How well do first-principles methods describe skutterudite LaOs4P12?

Bulk modulus. Calculations give 186 GPa with r²SCAN. In the lab it is 190 GPa (powder, high-pressure synchrotron XRD).

Band gap. Calculations give 0.00 eV with GGA-PBE, 0.00 eV with SCAN, 0.00 eV with GGA-PBEsol, 0.00 eV with AM05 and 0.00 eV with r²SCAN. Experiment gives 0 eV (a metal, no gap).

Lattice constant a. Calculations give 8.139 Å with GGA-PBE and 8.072 Å with GGA-PBEsol. Measurements give 8.084 Å (filled skutterudite), 8.082 Å and 8.093 Å (skutterudite).

Debye temperature. Calculations give 514 K with r²SCAN. Experiment gives 482 K (polycrystal, calorimetric, relaxation calorimetry).